{"formula": "LaZn2Al2", "sg": "I4/mmm", "xc": "DFT-PBEsol", "phonon-limited in-plane resistivity ρ_ab at 300 K [uOhm cm]": 11.50, "phonon-induced electrical resistivity in the c direction at 300 K [uOhm cm]": 24.57, "electron-phonon coupling strength λ": 0.261, "electron mean free path at 300 K [nm]": 13.44}
{"formula": "Y2Ru3Ni", "sg": "R-3m", "xc": "DFT-r2SCAN", "phonon-limited in-plane resistivity ρ_ab at 300 K [uOhm cm]": 27.19, "phonon-induced electrical resistivity in the c direction at 300 K [uOhm cm]": 147.4, "electron-phonon coupling strength λ": 0.509, "electron mean free path at 300 K [nm]": 6.810}
{"formula": "Sn5C", "sg": "P3m1", "xc": "DFT-r2SCAN", "remark": "doubtful", "phonon-limited in-plane resistivity ρ_ab at 300 K [uOhm cm]": 85.77, "phonon-induced electrical resistivity in the c direction at 300 K [uOhm cm]": 348.6, "electron-phonon coupling strength λ": 0.667, "electron mean free path at 300 K [nm]": 6.952}
{"formula": "BaZn2", "sg": "P6/mmm", "xc": "DFT-r2SCAN", "phonon-limited in-plane resistivity ρ_ab at 300 K [uOhm cm]": 31.71, "phonon-induced electrical resistivity in the c direction at 300 K [uOhm cm]": 35.64, "electron-phonon coupling strength λ": 0.587, "electron mean free path at 300 K [nm]": 5.135}
{"formula": "Ir2Pt", "sg": "I4/mmm", "xc": "DFT-PBEsol", "phonon-limited in-plane resistivity ρ_ab at 300 K [uOhm cm]": 6.997, "phonon-induced electrical resistivity in the c direction at 300 K [uOhm cm]": 8.757, "electron-phonon coupling strength λ": 0.428, "electron mean free path at 300 K [nm]": 6.380}
{"formula": "MgZr2Zn", "sg": "P4mm", "xc": "DFT-r2SCAN", "phonon-limited in-plane resistivity ρ_ab at 300 K [uOhm cm]": 40.54, "phonon-induced electrical resistivity in the c direction at 300 K [uOhm cm]": 104.7, "electron-phonon coupling strength λ": 0.709, "electron mean free path at 300 K [nm]": 3.373}
{"formula": "WMo6", "sg": "R-3m", "xc": "DFT-r2SCAN", "phonon-limited in-plane resistivity ρ_ab at 300 K [uOhm cm]": 6.028, "phonon-induced electrical resistivity in the c direction at 300 K [uOhm cm]": 6.213, "electron-phonon coupling strength λ": 0.390, "electron mean free path at 300 K [nm]": 13.03}
{"formula": "rock-salt ZrN", "sg": "Fm-3m", "case": "-1.5% uniaxial strain along [111]", "xc": "DFT-PBEsol", "phonon-limited in-plane resistivity ρ_ab at 300 K [uOhm cm]": 11.11, "phonon-induced electrical resistivity in the c direction at 300 K [uOhm cm]": 10.97, "electron-phonon coupling strength λ": 0.677, "electron mean free path at 300 K [nm]": 6.231, "measured": "unstrained ZrN (Fm-3m): electron–phonon coupling constant 0.67; unstrained ZrN (fcc, Fm-3m): resistivity 21 μΩ cm; unstrained ZrN (rock-salt, Fm-3m): resistivity 13.6 μΩ cm (bulk, approximate)"}
{"formula": "HfRhCuZn", "sg": "I-4m2", "xc": "DFT-r2SCAN", "phonon-limited in-plane resistivity ρ_ab at 300 K [uOhm cm]": 46.25, "phonon-induced electrical resistivity in the c direction at 300 K [uOhm cm]": 153.7, "electron-phonon coupling strength λ": 0.262, "electron mean free path at 300 K [nm]": 7.179}
{"formula": "Sc2TeSe", "sg": "P-6m2", "case": "+4.5% strain along [0001], no Poisson relaxation", "xc": "DFT-r2SCAN", "phonon-limited in-plane resistivity ρ_ab at 300 K [uOhm cm]": 70.16, "phonon-induced electrical resistivity in the c direction at 300 K [uOhm cm]": 57.00, "electron-phonon coupling strength λ": 0.384, "electron mean free path at 300 K [nm]": 3.591}
{"formula": "Sc3AgAl3Ge2", "sg": "P-62m", "xc": "DFT-r2SCAN", "phonon-limited in-plane resistivity ρ_ab at 300 K [uOhm cm]": 45.83, "phonon-induced electrical resistivity in the c direction at 300 K [uOhm cm]": 91.27, "electron-phonon coupling strength λ": 0.508, "electron mean free path at 300 K [nm]": 4.061}
{"formula": "YRuIrGa2", "sg": "I-4m2", "xc": "DFT-r2SCAN", "phonon-limited in-plane resistivity ρ_ab at 300 K [uOhm cm]": 45.67, "phonon-induced electrical resistivity in the c direction at 300 K [uOhm cm]": 85.59, "electron-phonon coupling strength λ": 0.248, "electron mean free path at 300 K [nm]": 7.321}
{"formula": "Mg4Rh3Ni", "sg": "R-3m", "xc": "DFT-r2SCAN", "phonon-limited in-plane resistivity ρ_ab at 300 K [uOhm cm]": 5.140, "phonon-induced electrical resistivity in the c direction at 300 K [uOhm cm]": 5.121, "electron-phonon coupling strength λ": 0.155, "electron mean free path at 300 K [nm]": 18.80}
{"formula": "Ti3InGa2", "sg": "P4/mmm", "xc": "DFT-r2SCAN", "phonon-limited in-plane resistivity ρ_ab at 300 K [uOhm cm]": 12.11, "phonon-induced electrical resistivity in the c direction at 300 K [uOhm cm]": 55.28, "electron-phonon coupling strength λ": 0.247, "electron mean free path at 300 K [nm]": 8.120}
{"formula": "Ti3Sn", "sg": "I4/mmm", "xc": "DFT-r2SCAN", "phonon-limited in-plane resistivity ρ_ab at 300 K [uOhm cm]": 52.23, "phonon-induced electrical resistivity in the c direction at 300 K [uOhm cm]": 69.92, "electron-phonon coupling strength λ": 0.540, "electron mean free path at 300 K [nm]": 2.599}
{"formula": "TaNi2Ga", "sg": "P4/mmm", "xc": "DFT-r2SCAN", "phonon-limited in-plane resistivity ρ_ab at 300 K [uOhm cm]": 13.05, "phonon-induced electrical resistivity in the c direction at 300 K [uOhm cm]": 15.23, "electron-phonon coupling strength λ": 0.455, "electron mean free path at 300 K [nm]": 6.932}
{"formula": "Mg2Rh4ZnSi", "sg": "P4/mmm", "xc": "DFT-r2SCAN", "phonon-limited in-plane resistivity ρ_ab at 300 K [uOhm cm]": 4.705, "phonon-induced electrical resistivity in the c direction at 300 K [uOhm cm]": 4.732, "electron-phonon coupling strength λ": 0.139, "electron mean free path at 300 K [nm]": 25.59}
{"formula": "BaMgAuAg", "sg": "R3m", "xc": "DFT-r2SCAN", "phonon-limited in-plane resistivity ρ_ab at 300 K [uOhm cm]": 14.22, "phonon-induced electrical resistivity in the c direction at 300 K [uOhm cm]": 34.27, "electron-phonon coupling strength λ": 0.344, "electron mean free path at 300 K [nm]": 9.514}
{"formula": "fcc Pd", "case": "uniaxially strained by +0.8% along [111]", "xc": "DFT-r2SCAN", "phonon-limited in-plane resistivity ρ_ab at 300 K [uOhm cm]": 9.461, "phonon-induced electrical resistivity in the c direction at 300 K [uOhm cm]": 9.767, "electron-phonon coupling strength λ": 0.387, "electron mean free path at 300 K [nm]": 7.733, "measured": "unstrained Pd (Fm-3m): resistivity 10.8 μΩ cm (bulk value), resistivity 10.54 μΩ cm (293 K)"}
{"formula": "TaV", "sg": "P4/nmm", "case": "m/n superlattice, m = 2, n = 2", "xc": "DFT-r2SCAN", "remark": "doubtful", "phonon-limited in-plane resistivity ρ_ab at 300 K [uOhm cm]": 34.68, "phonon-induced electrical resistivity in the c direction at 300 K [uOhm cm]": 45.92, "electron-phonon coupling strength λ": 1.619, "electron mean free path at 300 K [nm]": 1.420, "measured": "Ta0.5V0.5 (alloy, Im-3m): electron–phonon coupling constant 0.558 (by McMillan's formula, McMillan formula)"}
{"formula": "ZrTi5C6", "sg": "P-3m1", "xc": "DFT-PBEsol", "phonon-limited in-plane resistivity ρ_ab at 300 K [uOhm cm]": 14.62, "phonon-induced electrical resistivity in the c direction at 300 K [uOhm cm]": 15.28, "electron-phonon coupling strength λ": 0.196, "electron mean free path at 300 K [nm]": 19.30}
{"formula": "BaSrCuZn", "sg": "R3m", "xc": "DFT-r2SCAN", "phonon-limited in-plane resistivity ρ_ab at 300 K [uOhm cm]": 35.35, "phonon-induced electrical resistivity in the c direction at 300 K [uOhm cm]": 42.28, "electron-phonon coupling strength λ": 0.399, "electron mean free path at 300 K [nm]": 5.667}
{"formula": "Ca3ZnAl3In2", "sg": "P-62m", "xc": "DFT-r2SCAN", "phonon-limited in-plane resistivity ρ_ab at 300 K [uOhm cm]": 37.44, "phonon-induced electrical resistivity in the c direction at 300 K [uOhm cm]": 19.82, "electron-phonon coupling strength λ": 0.349, "electron mean free path at 300 K [nm]": 8.378}
{"formula": "Ta2Nb4C3N3", "sg": "P3m1", "xc": "DFT-r2SCAN", "phonon-limited in-plane resistivity ρ_ab at 300 K [uOhm cm]": 49.83, "phonon-induced electrical resistivity in the c direction at 300 K [uOhm cm]": 60.04, "electron-phonon coupling strength λ": 0.880, "electron mean free path at 300 K [nm]": 3.087}
{"formula": "BaCdAu2Ga", "sg": "I-4m2", "xc": "DFT-r2SCAN", "phonon-limited in-plane resistivity ρ_ab at 300 K [uOhm cm]": 27.50, "phonon-induced electrical resistivity in the c direction at 300 K [uOhm cm]": 70.73, "electron-phonon coupling strength λ": 0.669, "electron mean free path at 300 K [nm]": 4.995}
{"formula": "AgLaPt", "sg": "P4/nmm", "case": "in the unit cell of MgLaPt", "xc": "DFT-r2SCAN", "phonon-limited in-plane resistivity ρ_ab at 300 K [uOhm cm]": 17.63, "phonon-induced electrical resistivity in the c direction at 300 K [uOhm cm]": 22.09, "electron-phonon coupling strength λ": 0.299, "electron mean free path at 300 K [nm]": 9.848}
{"formula": "V4GaGeC2", "sg": "P-6m2", "xc": "DFT-r2SCAN", "phonon-limited in-plane resistivity ρ_ab at 300 K [uOhm cm]": 15.85, "phonon-induced electrical resistivity in the c direction at 300 K [uOhm cm]": 55.28, "electron-phonon coupling strength λ": 0.242, "electron mean free path at 300 K [nm]": 7.371}
{"formula": "Nb4TiMo", "sg": "P-3m1", "xc": "DFT-r2SCAN", "phonon-limited in-plane resistivity ρ_ab at 300 K [uOhm cm]": 34.41, "phonon-induced electrical resistivity in the c direction at 300 K [uOhm cm]": 35.80, "electron-phonon coupling strength λ": 1.186, "electron mean free path at 300 K [nm]": 2.133}
{"formula": "BaPtCu", "sg": "P-6m2", "case": "in the unit cell of BaPtZn", "xc": "DFT-r2SCAN", "phonon-limited in-plane resistivity ρ_ab at 300 K [uOhm cm]": 9.864, "phonon-induced electrical resistivity in the c direction at 300 K [uOhm cm]": 33.82, "electron-phonon coupling strength λ": 0.166, "electron mean free path at 300 K [nm]": 16.46}
{"formula": "TiNbGe", "sg": "P4/nmm", "xc": "DFT-r2SCAN", "phonon-limited in-plane resistivity ρ_ab at 300 K [uOhm cm]": 16.97, "phonon-induced electrical resistivity in the c direction at 300 K [uOhm cm]": 48.10, "electron-phonon coupling strength λ": 0.320, "electron mean free path at 300 K [nm]": 6.226}
{"formula": "PtPdAgGa", "sg": "P4mm", "case": "in the unit cell of PtPdAgAl", "xc": "DFT-PBEsol", "phonon-limited in-plane resistivity ρ_ab at 300 K [uOhm cm]": 4.782, "phonon-induced electrical resistivity in the c direction at 300 K [uOhm cm]": 3.558, "electron-phonon coupling strength λ": 0.172, "electron mean free path at 300 K [nm]": 29.24}
{"formula": "HfZr2Zn3", "sg": "P4/mmm", "xc": "DFT-r2SCAN", "remark": "doubtful", "phonon-limited in-plane resistivity ρ_ab at 300 K [uOhm cm]": 27.83, "phonon-induced electrical resistivity in the c direction at 300 K [uOhm cm]": 31.19, "electron-phonon coupling strength λ": 0.088, "electron mean free path at 300 K [nm]": 20.29}